DFT results

crystal; symmetry; case; theory; volume [Å³ per atom]; experimental value
AlB2-type tungsten diboride; -; -; PET-OMAD-S (machine-learned potential); 8.7; volume = 8.03 Å³/atom (diffraction)
Pd₃Rh₃SbBi₅; Cm, #8; -1.2% [010] uniaxial strain; DFT (PBE); 22.1; -
ZnCoO₂; P3m1, #156; AFM, alternating (10-10) planes; DFT (PBE); 12.2; -
Nb₂AsP; Pc, #7; -; DFT (PBE); 16.8; -